ordered Hf0.5Ti0.5Ge (Pmmn, no. 59) / DFT-PBE / mean atomic volume 17.7 Å^3/atom
ZrO2 (Pca21) / PET-OMat-S (machine-learned potential) / mean atomic volume 11.6 Å^3/atom; vs lab value: volume = 11.28 Å³/atom (diffraction)
ordered Ge0.2Si0.8C (P3m1, no. 156) / GFN1-xTB (tight binding) / mean atomic volume 11.5 Å^3/atom
SnSi11 (Pmm2, no. 25) / SevenNet-0 (machine-learned potential) / mean atomic volume 21.3 Å^3/atom
GeBi2Te4 (R3m) / optB88-vdW / mean atomic volume 34.8 Å^3/atom; vs lab value: GeBi2Te4 (R-3m): volume = 29.61 Å³/atom (diffraction)
CrHfN (Cmmm, no. 65) / DFT-PBE / mean atomic volume 12.5 Å^3/atom
NbTaLi2O6 (R3, no. 146), at 7.5 GPa / PET-OMat-S (machine-learned potential) / mean atomic volume 10.7 Å^3/atom
AgBiI4 (Imma) / DFT-PBE / mean atomic volume 42.5 Å^3/atom
ReMo2ZrS8 (P3m1, no. 156), (0001) in-plane biaxial strain of +1.2% / GFN1-xTB (tight binding) (remark: doubtful: it relaxed to a cell whose proportions differ from the given one's by over 8%) / mean atomic volume 18.8 Å^3/atom
cobalt(II) chromite (CoCr2O4) (F-43m, no. 216), (111) in-plane biaxial strain of -0.75% / rigid-ion Morse (force field) / mean atomic volume 10.4 Å^3/atom; vs lab value: unstrained CoCr2O4 (Fd-3m): volume = 10.34 Å³/atom (diffraction)
Pt3IrSi4 (Pm, no. 6), (010) in-plane biaxial strain of +1.2% / DFT-r2SCAN / mean atomic volume 15.0 Å^3/atom
AgZr2 (Cmmm) / DFT-PBE / mean atomic volume 21.0 Å^3/atom; vs lab value: AgZr2 (I4/mmm): volume = 21.08 Å³/atom (diffraction)